PbSe (space group Cmcm), uniaxial strain ε = +2.4% along [100] | r²SCAN+rVV10 | calculated minimum vertical band gap 1.190 eV; vs lab value: unstrained PbSe (rocksalt, Fm-3m): smallest direct gap 0.29 eV (300 K)
RuTiBa2O6 (space group Fm-3m) | r2SCAN meta-GGA | heat of formation -2.73 eV/atom
AlGa2InO6 (space group Cm) | PBE+D3 | electron band mass 0.23 m₀
MoNbTa2C4 (space group R3m) | GGA-PBE | calculated density 11.27 g/cc | mean nearest-neighbor separation 2.219 Å | lattice parameter a 3.151 Å | c lattice constant 30.79 Å | Ta-site bond length averaged over the 6 nearest neighbours 2.231 Å
4H-SiC, input structure in space group P63mc | GGA-PBEsol | relative energy E_rel (reference: R3m structure) -0.35 meV atom⁻¹
Sc2S2Se (space group I-4m2) | SevenNet-0 (machine-learned potential) | heat of formation -1.65 eV/atom
Nb2CaO6 (space group R3) | r2SCAN meta-GGA (remark: doubtful: it includes the strain energy of another functional's geometry) | heat of formation -3.04 eV/atom; vs lab value: Nb2CaO6 (Pbcn): formation enthalpy -2664 kJ/mol (powder, 298.15 K)
ordered W0.5Mo0.5S2, free-standing 2D crystal, uniaxially strained by +1.5% along a shortest lattice vector | GGA-PBE | electron affinity (EA) 4.19 eV
SnPbO2 (space group P4/nmm), (001) biaxial strain, ε = +0.8% | HSE06@PBE | calculated electronic band gap 1.38 eV
BiTlOSe (space group C2/m) | GGA-PBE | V/N 24.4 Å3/atom
ScVSi2 (space group Pmc21), +3% uniaxial strain along [001] | GGA-PBE | calculated electronic band gap 0.00 eV
ZnSiSe3 (space group Cm), at 0.5 GPa | rVV10 | calculated minimum vertical band gap 0.345 eV
BaCeNCl3 (space group Ima2), +3.6% biaxial strain in the (001) plane | GGA-PBE | harmonic mean of the directional hole effective masses 3.697 m₀ | strain energy E_s 6.316 meV atom⁻¹ | average in-plane stress (tensile positive) 1.004 GPa
RhCo (space group P21/m), cell parameters taken from CoFe | revPBE | D(E) averaged from about 0.2 eV below to about 0.2 eV above E_F 1.433 states/eV per atom | spin polarisation of the electronic states near the Fermi level 15.50 % | maximum local spin moment 1.460 μB
TiGeO4 (space group Cmmm), (001) biaxial strain, ε = +1.6% | GGA-PBE | strain energy E_s 4.889 meV atom⁻¹ | average in-plane stress (tensile positive) 4.970 GPa
Cd2ZnCl6 (space group C2/m) | DFT-LDA | calculated electronic band gap 3.57 eV